Compound	Symmetry	Case	measured	Method	Remark	Ionization energy [eV]
Br1 F2 K3 (010)	#71	13.1 Å film	-	HSE12	-	6.05
Al1 As4 B1 Ga2 (11-20)	#160	3.9 Å film	-	r²SCAN	-	5.66
Ce2S3	-	(001) film, about 8 Å thick	-	HSE	-	5.33
AgCl	P42/mnm	(110) surface, 22.5 Å film	AgCl (Fm-3m): ionisation energy 6 eV (photoemission threshold)	OFR2	doubtful: the cells may differ in a second way, such as a distortion that only some of them made, so their differences needn't come from the stated change	5.88
Ba2 C1 I2 N2 (010)	#12	9.5 Å film	-	vdW-DF2	-	5.16
Hg1 S3 Zn2 (11-20)	#160	7.8 Å film	-	r²SCAN	-	6.22
magnesium ditelluride (010)	#58	17.6 Å film	-	GGA-PBEsol	-	4.74
LaBS3	P21/m	(100) surface, 15.1 Å film	-	HSE	-	6.19
Cu1 S2 Y1 (100)	#62	19.9 Å film	-	r²SCAN	-	5.58
Au1 Ba2 P1	-	slab cut parallel to the (110) plane, about 8 Å thick (on the ordered crystal's own axes), with As for the outermost P	-	HISS	-	3.19
C1 F2 Y2 (11-20)	#164	9.1 Å film	-	HSE03+SOC	-	3.14
Br4 I2 Rb2 Ti1 (010)	#12	15.0 Å film	-	AM05	-	5.71
Ag2 Ge1 S3 (010)	#14	9.7 Å film	-	HSE	-	6.50
VCoNi2Si5	Imm2	(010) surface, 3.8 Å film	-	GGA-PBEsol	-	4.56
β-strontium carbodiimide (10-10)	#166	6.8 Å film	-	r²SCAN+SOC	-	5.15
Mo1 N3 Y1 (010)	#11	7.3 Å film	-	DFT-LDA	-	4.32
Bi1 Sb1 Se1 Te2	-	neutral Se on the Te site (Se_Te) (site 1 of 4) in a sheet, 20-atom cell	-	GGA-PBEsol	doubtful	5.47
As1 Ba2 Mg1 Sb1	-	slab cut parallel to the (100) plane, about 10 Å thick (on the ordered crystal's own axes)	-	HSE12s	-	3.75
Ca2NCl	P63/mmc	(11-20) surface, 7.2 Å film	-	r²SCAN	-	3.06
Hf1 S6 Sn1 V1	#8	two-dimensional crystal, 2 layers	-	HSEsol	doubtful	6.95
Ba2 Se3 (010)	#2	14.7 Å film	-	HISS	-	4.17
Pb4Cd2Se5Te	P-3m1	(10-10) surface, 7.4 Å film	-	HSE	-	5.10
In1 Sb1 Te2 (11-20)	#160	4.3 Å film	-	WC	-	4.63
zinc telluride (110)	-	17.1 Å film	ionisation energy 5.75 eV ((110) face)	r²SCAN	-	5.40